First-principles data

Calculations on the (010) surface of BaSr2RhO5 (Immm) (8.9 Å film) with hybrid DFT (HSE06) yield a calculated band gap of 0.00 eV.
With PBEsol+DMFT, we obtain for In3 O6 Sn1 Ti2 (C2/m) a calculated band gap of 0.00 eV.
Calculations on a Ca1 Hf1 Ir1(1 0 0) slab (P4/nmm) (t_film = 4.5 Å) with hybrid DFT (HSE06) yield a calculated band gap of 0.00 eV.
Calculations on an Al1 Ga2 Sb3(10-10) slab (P6_3mc) (t_film = 11.2 Å) with DFT (PBEsol) yield a calculated band gap of 0.44 eV.
Calculations on a Ge1 Si1(1 0 0) slab (Fmmm) (13.7 Å thick hydrogen-passivated film) with DFT (PBEsol) yield a calculated band gap of 0.48 eV. In experiments on Si0.5Ge0.5 (alloy, amorphous), the optical gap is 1.43 eV (film, hydrogenated a-Si,Ge:H, about 50 at.% Ge, magnetron sputtered, Tauc plot).
Calculations on an Ag2 Cr2 Mn1 S6(0 1 0) slab (C2/m) (t_film = 5.1 Å) with HISS (remark: doubtful: the result may owe much to the strain of another method's geometry) yield a calculated band gap of 0.46 eV.
Calculations on a Mg1 Nb1 Pt2(1 1 0) slab (P4/mmm) (t_film = 8.1 Å) with hybrid DFT (HSE06) yield a calculated band gap of 0.00 eV.
With DFT (PBEsol), we obtain for the (001) surface of NiAu (P4/nmm) (20.8 Å film) a calculated band gap of 0.00 eV.
Calculations on an Ir3 Rh5(1 1 0) slab (P4/mmm) (t_film = 3.8 Å) with optB88-vdW yield a calculated band gap of 0.00 eV.
Calculations on MgZnC2N4 (I212121) with M06-2X yield a calculated band gap of 7.17 eV.
With hybrid DFT (HSE06), we obtain for Hf1 Nb2 Si2 (P4/mbm) a calculated band gap of 0.00 eV.
With DFT (r2SCAN), we obtain for an Al1 Si2 Zr2(0 1 0) slab (C2/c) (t_film = 10.4 Å) a calculated band gap of 0.00 eV.
With r2SCAN+SOC, we obtain for a Mo1 Ta1 W1(1 0 0) slab (I4mm) (t_film = 12.7 Å) a calculated band gap of 0.00 eV.
With DFT (r2SCAN), we obtain for a Co3 Pt1 Rh1(11-20) slab (R3m) (t_film = 7.8 Å) a calculated band gap of 0.00 eV.
Calculations on SnPb5SeTe2S3 (Pm) with r2SCAN50 yield a calculated band gap of 2.29 eV.
Calculations on a film, in (10-10) orientation, of Au5 Ta1 (t_film ≈ 13 Å, surface ∥ parent {11-20}_hex, Pd replacing the outermost Au) with hybrid DFT (HSE06) yield a calculated band gap of 0.00 eV.
Calculations on Ge1 Li2 O3 (Imm2) with PBEsol0 yield a calculated band gap of 5.40 eV. In the lab, Ge1 Li2 O3 (Cmc21) shows an optical gap of 6.0 eV.
With HSEsol, we obtain for Ge1 Os4 Si3 (R3) a calculated band gap of 1.07 eV.
With hybrid DFT (HSE06), we obtain for the (100) surface of Y2Sc2CSb2 (I4/mmm) (6.7 Å film) a calculated band gap of 0.00 eV.
With hybrid DFT (HSE06), we obtain for an Au1 Cr1 Te2(10-10) slab (R-3m) (t_film = 3.4 Å) a calculated band gap of 0.00 eV.
With hybrid DFT (HSE06), we obtain for the (110) surface of MoGeO4 (I41md) (4.5 Å film) a calculated band gap of 3.20 eV.
With r2SCAN+SOC, we obtain for Au3 Cu1 In8 (P422) a calculated band gap of 0.00 eV.
Calculations on Ge1 Si5 (R32) with hybrid DFT (HSE06) yield a calculated band gap of 0.94 eV.
Calculations on the (111) surface of PtCu3 (Pm-3m) (4.2 Å film) with AM05 yield a calculated band gap of 0.00 eV. As measured, bulk PtCu3 (ordered L1_2, Pm-3m) has a band gap of 0 eV (metallic, no gap).
Calculations on Fe1 Nb3 Ta2 (Cm) with WC yield a calculated band gap of 0.00 eV.
Calculations on Co2AlSiGe (Cm) with SCAN yield a calculated band gap of 0.00 eV.
Calculations on L21 DyAu2In with PBEsol+SOC yield a calculated band gap of 0.00 eV.
Calculations on Al2 Hf6 N1 (Fm-3m) with DFT (PBEsol) yield a calculated band gap of 0.00 eV.
With hybrid DFT (HSE06), we obtain for a Cd1 Hg4 S5(0 1 0) slab (Cm) (t_film = 6.2 Å) a calculated band gap of 1.83 eV.
Calculations on a F6 K1 Rh1(11-20) slab (R-3) (t_film = 7.5 Å) with HSE12s yield a calculated band gap of 2.55 eV.
With HISS, we obtain for a 2D sheet of Ge1 P1 (R-3m) (1-layer) a calculated band gap of 2.35 eV. Experimentally, bulk Ge1 P1 (C2/m) has a band gap of 0.9 eV.
Calculations on an Ag2 S3(1 0 0) slab (Fdd2) (t_film = 15.0 Å) with mBEEF yield a calculated band gap of 1.32 eV.